Formula  Space group  Method  Remark  Result  experimental value
Fe₄CoGe₂  R3̄m  r²SCAN  metallic, and in good metals electrons carry most of the heat  PBEsol Wiedemann-Franz electronic thermal conductivity κ_el at 300 K 37 W/(m K); ratio of bulk to shear moduli (K/G) 2.20; longitudinal sound velocity 5.20 km s⁻¹; shear wave velocity 2.77 km s⁻¹; average speed of sound 3.09 km s⁻¹; Debye temperature T_D 400 K; minimum lattice thermal conductivity 1.1 W/(m K)  -
CaYCuGa  F4̄3m  r²SCAN  metallic, and in good metals electrons carry most of the heat  PBEsol Wiedemann-Franz electronic thermal conductivity κ_el at 300 K 17 W/(m K); ratio of bulk to shear moduli (K/G) 2.02; longitudinal sound velocity 4.46 km s⁻¹; shear wave velocity 2.44 km s⁻¹; average speed of sound 2.72 km s⁻¹; Debye temperature T_D 287 K; minimum lattice thermal conductivity 0.66 W/(m K)  -
ScCoB₄  Pbam  r²SCAN  metallic, and in good metals electrons carry most of the heat  PBEsol Wiedemann-Franz electronic thermal conductivity κ_el at 300 K 21 W/(m K); ratio of bulk to shear moduli (K/G) 1.27; longitudinal sound velocity 10.1 km s⁻¹; shear wave velocity 6.24 km s⁻¹; average speed of sound 6.88 km s⁻¹; Debye temperature T_D 1002 K; minimum lattice thermal conductivity 3.0 W/(m K)  -
Pd6AlSe2  I4mm  r²SCAN  metallic, and in good metals electrons carry most of the heat  electronic thermal conductivity κ_e at 300 K estimated using the Wiedemann-Franz law 9.2 W/(m K); ratio of bulk to shear moduli (K/G) 3.81; longitudinal sound velocity 4.23 km s⁻¹; shear wave velocity 1.86 km s⁻¹; average speed of sound 2.11 km s⁻¹; Debye temperature T_D 244 K; minimum lattice thermal conductivity 0.67 W/(m K)  -
CsCl-type TaW  -  r²SCAN  metallic, and in good metals electrons carry most of the heat  electronic thermal conductivity κ_e at 300 K estimated using the Wiedemann-Franz law 110 W/(m K); ratio of bulk to shear moduli (K/G) 3.58; longitudinal sound velocity 4.43 km s⁻¹; shear wave velocity 2.00 km s⁻¹; average speed of sound 2.25 km s⁻¹; Debye temperature T_D 262 K; minimum lattice thermal conductivity 0.71 W/(m K)  -
MgCd  Pmma  r²SCAN  metallic, and in good metals electrons carry most of the heat  electronic thermal conductivity κ_e at 300 K estimated using the Wiedemann-Franz law 110 W/(m K); ratio of bulk to shear moduli (K/G) 1.85; longitudinal sound velocity 4.02 km s⁻¹; shear wave velocity 2.25 km s⁻¹; average speed of sound 2.51 km s⁻¹; Debye temperature T_D 271 K; minimum lattice thermal conductivity 0.63 W/(m K)  -
Pd₂Ag₂Al  I4/mmm  r²SCAN  metallic, and in good metals electrons carry most of the heat  electronic thermal conductivity κ_e at 300 K estimated using the Wiedemann-Franz law 190 W/(m K); ratio of bulk to shear moduli (K/G) 2.85; longitudinal sound velocity 4.50 km s⁻¹; shear wave velocity 2.20 km s⁻¹; average speed of sound 2.47 km s⁻¹; Debye temperature T_D 295 K; minimum lattice thermal conductivity 0.80 W/(m K)  -
SrMgPdSi2  I-4m2  r²SCAN  metallic, and in good metals electrons carry most of the heat  electronic thermal conductivity κ_e at 300 K estimated using the Wiedemann-Franz law 45 W/(m K); ratio of bulk to shear moduli (K/G) 1.58; longitudinal sound velocity 5.66 km s⁻¹; shear wave velocity 3.32 km s⁻¹; average speed of sound 3.68 km s⁻¹; Debye temperature T_D 405 K; minimum lattice thermal conductivity 0.94 W/(m K)  -
Ta₄W₂Mo₃  P3̄m1  r²SCAN  metallic, and in good metals electrons carry most of the heat  electronic thermal conductivity κ_e at 300 K estimated using the Wiedemann-Franz law 120 W/(m K); ratio of bulk to shear moduli (K/G) 2.73; longitudinal sound velocity 4.94 km s⁻¹; shear wave velocity 2.45 km s⁻¹; average speed of sound 2.75 km s⁻¹; Debye temperature T_D 321 K; minimum lattice thermal conductivity 0.84 W/(m K)  -
RhPdZn₂  P4/mmm  r²SCAN  metallic, and in good metals electrons carry most of the heat  electronic thermal conductivity κ_e at 300 K estimated using the Wiedemann-Franz law 190 W/(m K); ratio of bulk to shear moduli (K/G) 2.36; longitudinal sound velocity 5.19 km s⁻¹; shear wave velocity 2.70 km s⁻¹; average speed of sound 3.02 km s⁻¹; Debye temperature T_D 378 K; minimum lattice thermal conductivity 1.0 W/(m K)  -
SrPdZnGe₂  I4̄m2  r²SCAN  metallic, and in good metals electrons carry most of the heat  electronic thermal conductivity κ_e at 300 K estimated using the Wiedemann-Franz law 37 W/(m K); ratio of bulk to shear moduli (K/G) 2.07; longitudinal sound velocity 4.36 km s⁻¹; shear wave velocity 2.37 km s⁻¹; average speed of sound 2.64 km s⁻¹; Debye temperature T_D 291 K; minimum lattice thermal conductivity 0.69 W/(m K)  -
MgAg2Sn  P4/mmm  r²SCAN  metallic, and in good metals electrons carry most of the heat  electronic thermal conductivity κ_e at 300 K estimated using the Wiedemann-Franz law 99 W/(m K); ratio of bulk to shear moduli (K/G) 4.27; longitudinal sound velocity 3.53 km s⁻¹; shear wave velocity 1.49 km s⁻¹; average speed of sound 1.69 km s⁻¹; Debye temperature T_D 186 K; minimum lattice thermal conductivity 0.50 W/(m K)  -
Nb₄Ni₂N  Fd3̄m  r²SCAN  metallic, and in good metals electrons carry most of the heat  electronic thermal conductivity κ_e at 300 K estimated using the Wiedemann-Franz law 7.7 W/(m K); ratio of bulk to shear moduli (K/G) 2.07; longitudinal sound velocity 6.67 km s⁻¹; shear wave velocity 3.61 km s⁻¹; average speed of sound 4.03 km s⁻¹; Debye temperature T_D 499 K; minimum lattice thermal conductivity 1.3 W/(m K)  -
α-V₂C  -  r²SCAN  metallic, and in good metals electrons carry most of the heat  electronic thermal conductivity κ_e at 300 K estimated using the Wiedemann-Franz law 15 W/(m K); ratio of bulk to shear moduli (K/G) 2.09; longitudinal sound velocity 8.54 km s⁻¹; shear wave velocity 4.62 km s⁻¹; average speed of sound 5.15 km s⁻¹; Debye temperature T_D 694 K; minimum lattice thermal conductivity 2.0 W/(m K)  VC0.5 (alloy, orthorhombic, Pbcn): Debye temperature = 490 K (calorimetric)
ScPd₅Al₄  P4/mmm  r²SCAN  metallic, and in good metals electrons carry most of the heat  electronic thermal conductivity κ_e at 300 K estimated using the Wiedemann-Franz law 56 W/(m K); ratio of bulk to shear moduli (K/G) 3.43; longitudinal sound velocity 5.35 km s⁻¹; shear wave velocity 2.45 km s⁻¹; average speed of sound 2.76 km s⁻¹; Debye temperature T_D 334 K; minimum lattice thermal conductivity 0.94 W/(m K)  -
hexagonal MgB₂  -  r²SCAN  metallic, and in good metals electrons carry most of the heat  electronic thermal conductivity κ_e at 300 K estimated using the Wiedemann-Franz law 110 W/(m K); ratio of bulk to shear moduli (K/G) 1.20; longitudinal sound velocity 11.0 km s⁻¹; shear wave velocity 6.92 km s⁻¹; average speed of sound 7.62 km s⁻¹; Debye temperature T_D 1069 K; minimum lattice thermal conductivity 3.1 W/(m K)  Debye temperature = 1050 K (fitted between 20 and 50 K, from the heat capacity's T³ term, on a powder)